Within WC, Li₂HCl in R3̄m, No. 166 (biaxial ε_∥ = +1%, (0001) plane) is found to have a V/N of 13.2 A^3/atom.
Within HSE06, CuAgPtNiAl₄ in Pmmm, No. 47 is found to have a V/N of 13.8 A^3/atom.
Within PBEsol, ZnSn₂Se₃ in Immm, No. 71 is found to have a V/N of 23.7 A^3/atom.
Within MACE-MPA-0 (machine-learned potential), Fe₂Pd₈Pt in C2/m, No. 12 is found to have a V/N of 14.9 A^3/atom.
Within TM, magnesium germanium nitride (MgGeN₂) in R3̄m, No. 166 (under uniaxial strain of -0.5% in the [11̄00] direction) is found to have a V/N of 9.4 A^3/atom.
Within SevenNet-l3i5 (machine-learned potential), SmSeF in P4/nmm, No. 129 is found to have a V/N of 19.1 A^3/atom.
Within r2SCAN, Nb2Mo5W5 in P2/c (+1% biaxial strain in the (001) plane) is found to have a V/N of 16.3 A^3/atom.
Mn₆CoAl in P4/mmm, No. 123 was studied in SevenNet-l3i5 (machine-learned potential), where its V/N equals 11.4 A^3/atom.
Within MACE-MPA-0+D3(BJ) (machine-learned potential), MgIn₂SiN₄ in I4̄2m, No. 121 (biaxial ε_∥ = +1.6%, (001) plane) is found to have a V/N of 13.0 A^3/atom.
Br in C2/m was studied in PET-MAD-S 1.6+D3(BJ) (machine-learned potential), where its V/N equals 33.0 A^3/atom. Experiment gives Br (Cmce) a volume of 32.57 Å³/atom (123 K, diffraction).
Within PBEsol, YAsSb in P4/nmm, No. 129 is found to have a V/N of 24.0 A^3/atom.
Within PBEsol, ZnAlGaSe₂Te₂ in C2, No. 5 is found to have a V/N of 26.8 A^3/atom.
Co₂BiSbO₈ in Immm, No. 71 was studied in PBEsol, where its V/N equals 10.7 A^3/atom.
Within HISS, LiCuAg₃Zn₄ in Imm2, No. 44 (biaxial ε_∥ = +0.5%, (010) plane) is found to have a V/N of 15.3 A^3/atom.
Within r2SCAN+D3(BJ)-ATM, C₂H₂N₂S₂ in Pbca, No. 61 (under an applied pressure of 3 GPa) is found to have a V/N of 12.0 A^3/atom. In experiments on C2H2N2S2 (Pbca) at ambient pressure, the volume is 14.53 Å³/atom (296 K, diffraction).
Within HSE06, Zr₄CrC₂N₃ in I4mm, No. 107 (remark: not the ground state; doubtful) is found to have a V/N of 11.8 A^3/atom.